Simulation summary

Experimentally, NaF (Fm-3m) has a melting point of 1265 K. B1 NaF was studied in r2SCAN, where its melting point equals 1265 K.

Experiment gives BaS (Fm-3m) at ambient pressure a melting point of 2230 °C. Within r2SCAN, NaCl-type BaS (at 1 GPa) is found to have a melting point of 2568 K.

In the lab, AgGaTe2 (I-42d) shows a melting point of 993 K. tetragonal silver gallium telluride AgGaTe₂ (I4̄2d) was studied in r2SCAN, where its melting point equals 927.0 K.

In experiments on TlBiS2 (R-3m) at ambient pressure, the melting point is 740 °C, or 1013 K. TlBiS2 (R-3m) (at 4 GPa) was studied in r2SCAN, where its melting point equals 1278 K.

In experiments on CaO (Fm-3m), the melting point is 2927 °C, or 3200 K (lime), the Poisson's ratio is 0.223 (rock salt, 273 K, Hill average of single-crystal constants, ultrasonic pulse), the longitudinal speed of sound is 8.094 km/s (300 K, isotropic average from elastic moduli), the transverse speed of sound is 4.928 km/s (rock salt, 298 K, Hill average of single-crystal constants, pulse ultrasonics) and the Debye temperature is 673 K (rock salt, 298 K, from elastic constants, Hill average, pulse ultrasonics). Within r2SCAN, lime (CaO) is found to have a melting point of 2969 K, a Poisson's ratio (Hill average) of 0.216, a longitudinal speed of sound in a polycrystal of 8.226 km/s, a transverse speed of sound in a polycrystal of 4.952 km/s and an elastic Debye temperature of 678.0 K.

In experiments on Sb (R-3m) at ambient pressure, the melting point is 630 °C (approximate). rhombohedral Sb (R-3m) (at 3 GPa) was studied in PBEsol, where its melting point equals 757.2 K.

In experiments on KBr (Fm-3m), the melting point is 735 °C, or 1008 K, the Poisson's ratio is 0.3 (rocksalt), the longitudinal speed of sound is 3.032 km/s (NaCl structure, polycrystal, derived from elastic constants and density, VRH average), the transverse speed of sound is 1.7 km/s (at 298 K) and the Debye temperature is 177 K (calorimetric, low-temperature limit). rock-salt KBr (Fm-3m) was studied in r2SCAN, where its melting point equals 924.9 K, its Poisson's ratio (Hill average) equals 0.272, its longitudinal speed of sound in a polycrystal equals 3.176 km/s, its transverse speed of sound in a polycrystal equals 1.778 km/s and its elastic Debye temperature equals 178.3 K.

As measured, Tl3AsS3 (R3m) has a melting point of 295 °C (incongruent, decomposes on fusion, freezing-point curves). ellisite (Tl3AsS3) (R3m) was studied in r2SCAN, where its melting point equals 678.2 K.